Crystal, Space group, Case, Functional, Remark, Result, observed
zinc-blende cadmium telluride, -, "ε_[001] = +1.2%, uniaxial", rSCAN, without LO-TO splitting, maximum zone-center phonon frequency (no LO-TO splitting) 137 cm-1, unstrained CdTe (F-43m): highest zone-centre phonon = 141 cm⁻¹ (Raman scattering)
CsPbBr2I, Amm2, -, PET-MAD-S 1.6 (machine-learned potential), -, enthalpy of formation -1.50 eV/atom, -